Calculations on the (112̄0) face of MnNi₄Al₃ [R3̄m, no. 166] with r2SCAN yield a surface energy of 1.8 J/m2. Calculations on the (100) face of Zr₁₀ReSb₅ [I422, no. 97] with RPBE (remark: on (100), with the saddle 1.77 eV below the gas) yield a barrier to splitting gaseous N2 in RPBE of 0.00 eV. Measurements on Zn2SiO4 (R-3) find a volume of 12.42 Å³/atom (diffraction). Calculations on zinc silicate phase III with HSE06 yield a volume of 13 Å³/atom. Calculations on Sc₆MoO₁₂ [R3̄, no. 148] with r2SCAN yield a density of 4.31 g/cm³, an energy above competing phases of 9 meV/atom and a cohesive energy of 6.86 eV/atom. Calculations on the (023) face of Ti₃S [Cmcm, no. 63] with r2SCAN yield a surface energy of 2.0 J/m2. With r2SCANh, we obtain for Ag₃GeS₄ [I4̄2m, no. 121] a volume of 22 Å³/atom. Calculations on Bi₂Te₂S [Pnma, no. 62] with r2SCAN+rVV10 yield a net moment of 0.0 μB/atom. Calculations on HgCd₂S₃ [Cc, no. 9] with a search for surface states (r2SCAN+rVV10) (remark: may differ on a face or cut of like energy) yield a computed reach of empty surface states into the gap of 0.00 eV, a computed reach of filled surface states into the gap of 0.07 eV and a computed part of the gap that surface states fill of 0.07 eV.